Simulation summary

tetragonal HgRb2O2 in I4/mmm, No. 139 / PBE0@PBE / calculated bandgap energy 4.45 eV
gamma AlTi, P = 10 GPa / vdW-DF-cx / calculated bandgap energy 0.00 eV [expt.: AlTi (phase not stated) at ambient pressure: band gap = 0 eV (metallic, no gap)]
trigonal AlIn2N3 in P-3m1, No. 164, +2.4% strain along [0001], no Poisson relaxation / revPBE / calculated bandgap energy 0.95 eV
2H-AlP / r²SCANh / calculated bandgap energy 2.81 eV [expt.: AlP (F-43m): band gap = 2.5 eV (4 K, excitonic edge of the indirect gap)]
rhombohedral LuKS2 in R-3m, No. 166 / DFT-r2SCAN / calculated bandgap energy 2.71 eV [expt.: optical gap = 4.03 eV (at room temperature, by photoluminescence excitation, on Eu-doped single-crystalline platelets)]
CaGaGeH in P3m1 / DFT-HSE06 / calculated bandgap energy 0.89 eV
zincblende AlAs / WC / calculated bandgap energy 1.34 eV [expt.: band gap = 2.15 eV (zincblende, 300 K, indirect)]
zincblende CdTe in F-43m, No. 216, biaxially strained by -1% in the (001) plane / GW (G0W0 from PBEsol) / calculated bandgap energy 1.33 eV [expt.: unstrained CdTe (zinc blende, F-43m): band gap = 1.5 eV]
rocksalt SrTe, +1.6% biaxial strain parallel to (001), zero out-of-plane strain / HSE06@PBE / calculated bandgap energy 2.48 eV [expt.: unstrained SrTe (Fm-3m): smallest direct gap = 3.6 eV (optical spectroscopy)]
tetragonal HfGeS in P4/nmm, No. 129 / DFT-PBEsol / calculated bandgap energy 0.00 eV
rhombohedral TeO3 in R-3c, No. 167 / r²SCAN+D4 / calculated bandgap energy 2.02 eV [expt.: band gap = 3.1 eV (reanalysis of a published diffuse reflectance spectrum)]
Na2In2SeS3 in Cm / HSE06@PBE / calculated bandgap energy 2.28 eV [expt.: NaInS1.5Se0.5 (alloy, R-3m): band gap = 2.89 eV (optical reflectance)]
Li3Sb in Fm-3m / PBEsol+D3(BJ) / calculated bandgap energy 0.76 eV [expt.: band gap = 1.25 eV (β)]
rhombohedral GaLaO3 / HSE06@PBE / calculated bandgap energy 5.26 eV [expt.: GaLaO3 (Pnma): band gap = 4.4 eV]
tetragonal ordered Mg0.5Hg0.5O in P-4m2, No. 115 / DFT-PBE / calculated bandgap energy 0.00 eV
ZrRuN in P4/nmm / DFT-r2SCAN / calculated bandgap energy 0.00 eV
HfZrCN in P4/mmm / DFT-PBEsol / calculated bandgap energy 0.00 eV
rhombohedral TiBaO3 in R3m, No. 160, -1.5% axial strain in the [0001] direction / DFT-HSE06 / calculated bandgap energy 3.62 eV [expt.: unstrained TiBaO3 (tetragonal, P4mm): band gap = 3.3 eV]
BaZn in Pm-3m, on the lattice of BaCd / revPBE+D3(BJ) / calculated bandgap energy 0.00 eV
trigonal Mg2BaP2 in P-3m1, No. 164 / r²SCANh / calculated bandgap energy 1.98 eV
antifluorite Na2S in Fm-3m, -1% biaxial strain in the (001) plane / HSE06@PBE / calculated bandgap energy 3.54 eV
trigonal ordered Zn0.5Hg0.5Se in P3m1, No. 156, in the CdHgSe2 lattice / HSE06+D3(BJ) / calculated bandgap energy 0.52 eV
B3 BeS, +1% axial strain in the [110] direction / HSE06@PBE / calculated bandgap energy 3.98 eV [expt.: unstrained BeS (F-43m): band gap = 5.5 eV]
carobbiite (KF), P = 5 GPa / GW (G0W0 from PBE) / calculated bandgap energy 10.49 eV [expt.: KF (rock salt, Fm-3m) at ambient pressure: band gap = 10.8 eV (mostly low-temperature values)]